Formula, Space group, System, Method, Remark, Result, experiment
TiWAl6, P4/mmm, -2.4% biaxial strain in the (001) plane, EAM (force field), without LO-TO splitting, ω_max(Γ) 295 1/cm, -
Ba2YCu3O8, P4/mmm, at 8 GPa, GGA-PBEsol, -, cell volume per atom 11.5 Å^3/atom, -
Li7TaO6, R3, -, PET-OMat-S (machine-learned potential), -, cell volume per atom 9.4 Å^3/atom, -
Co3Ni4Cu3, P3m1, -, r²SCAN, -, electronic DOS in a window of about ±0.2 eV centered on the Fermi energy 0.738 states/eV per atom; largest on-site spin moment 2.021 μ_B, -
FePt2Ni9, P4/mmm, "+2% uniaxial strain along [001], other dimensions held", GGA-PBEsol, -, computed bandgap energy 0.00 eV, -
cubic LaAlO3, -, -1.5% uniaxial strain along [110], PBE0@PBE, -, computed bandgap energy 5.72 eV, "unstrained LaAlO3 (perovskite, R-3c): band gap 5.6 eV"
fcc Ru, -, -, GGA-PBEsol, -, cell volume per atom 13.4 Å^3/atom, Ru (P63/mmc): volume 13.57 Å³/atom (diffraction)
V2PtNiSi2, R3m, -, GGA-PBE, -, net magnetization 0.33 μB/atom, -
delta2-MoN, -, +0.75% biaxial strain in the (11-20) plane, GGA-PBEsol, -, cell volume per atom 9.9 Å^3/atom, unstrained MoN (P63mc): volume 10.01 Å³/atom (diffraction)
Co3Ni3Cu2, Pmm2, -, EAM (force field), without LO-TO splitting, ω_max(Γ) 313 1/cm, -
SrRuO3, Imma, at 5 GPa, GGA-PBEsol, -, crystal density 6.774 g/cm^3; average distance from each atom to its closest neighbor 2.054 Å; shortest interatomic distance involving Ru 1.959 Å, "SrRuO3 (orthorhombic, Pnma) at ambient pressure: density 6.484 g/cm³"
ZrVSe4, Pc, "-3.6% biaxial strain in the (001) plane, other dimensions held", GGA-PBEsol, -, average distance from each atom to its closest neighbor 2.479 Å; shortest Se–neighbor distance in the first coordination shell 2.375 Å; longest Se–neighbour distance in the first coordination sphere 2.697 Å, -
HfTi3O8, C2/m, +1% biaxial strain in the (100) plane, GGA-PBEsol, -, lattice parameter a 9.162 Å; cell length b 6.105 Å; c-axis length 4.713 Å; crystal density 5.670 g/cm^3; average distance from each atom to its closest neighbor 1.970 Å; shortest Hf–neighbor distance in the first coordination shell 2.072 Å, -
Sr4In2PN, Amm2, -, PET-OMAD-S (machine-learned potential), -, cell volume per atom 29.0 Å^3/atom, -
PbSnSeTe, P4/mmm, -1.5% biaxial strain in the (001) plane, GGA-PBE, -, strain energy 5.860 meV/atom; mean in-plane stress (negative in compression) -1.956 GPa, -
ZrTiVN, P-6m2, -, GGA-PBEsol, -, lattice parameter a 3.009 Å; c-axis length 14.22 Å; crystal density 6.075 g/cm^3; average distance from each atom to its closest neighbor 2.317 Å; shortest Zr–neighbor distance in the first coordination shell 2.237 Å; longest Zr–neighbour distance in the first coordination sphere 2.237 Å, -
Ta2O5, C2/m, +0.8% uniaxial strain along [010], GGA-PBEsol, -, computed minimum vertical band gap 3.267 eV, "unstrained Ta2O5 (Amm2): band gap 4.0 eV (powder, diffuse reflectance)"
TiAl, P-6m2, +2% biaxial strain in the (0001) plane, MEAM (force field), -, strain energy 6.775 meV/atom; mean in-plane stress (negative in compression) 3.224 GPa, -
FeCo3, Cmmm, -2.4% biaxial strain in the (001) plane, LDA, -, net magnetization 0.03 μB/atom, -
anatase TiO2, I41/amd, -1% uniaxial strain along [001], LDA, -, "strain energy 0.468 meV/atom; σ (uniaxial, tension positive) -1.123 GPa", -
Cu4In7Sn, P-43m, -, LDA, -, formation energy per atom 0.01 eV per atom, -
TeSe, I4/mmm, -, GGA-PBEsol, -, crystal density 6.535 g/cm^3; average distance from each atom to its closest neighbor 2.943 Å; lattice parameter a 8.447 Å; c-axis length 5.885 Å, -
Pt4V2Nb2O13, Imm2, -, PBE+U, -, cell volume per atom 16.2 Å^3/atom, -
FeCoNi2, Pmm2, +0.5% uniaxial strain along [001], MACE-MPA-0 (machine-learned potential), -, "strain energy 0.188 meV/atom; σ (uniaxial, tension positive) 1.068 GPa", -
Pt2SSe3, -, two-dimensional structure, r²SCAN, doubtful, IP 5.91 eV, -
Sc6GaAlC2, P4/mmm, -, GGA-PBE, doubtful, electronic DOS in a window of about ±0.2 eV centered on the Fermi energy 0.176 states/eV per atom, -
PbCaZr2O6, P4/mmm, -, GGA-PBE, -, crystal density 6.103 g/cm^3; average distance from each atom to its closest neighbor 2.236 Å; lattice parameter a 4.149 Å; c-axis length 8.309 Å; average distance from the Pb site to its 12 nearest neighbors 2.979 Å, -
InAl2Bi3, I-4m2, -, PET-MAD-S 1.6+D3(BJ) (machine-learned potential), -, formation energy per atom 0.01 eV per atom, -
MgZn2O3, Cc, -3% uniaxial strain along [001], GGA-PBEsol, -, effective mass of electrons 0.24 m_0, -
HgSO4, Pmn21, -, SevenNet-l3i5 (machine-learned potential), -, formation energy per atom -1.01 eV per atom, formation enthalpy -704.17 kJ/mol (298 K)
KNbO3, Pm-3m, +1.5% biaxial strain in the (001) plane, PET-OMAD-S (machine-learned potential), -, minimum optical phonon frequency ω_min at the Γ point (imaginary modes negative) -247.6 1/cm, -
theta-Al2O3, -, -, PET-OMat-S+D3(BJ) (machine-learned potential), -, cell volume per atom 9.5 Å^3/atom, volume 9.37 Å³/atom (diffraction)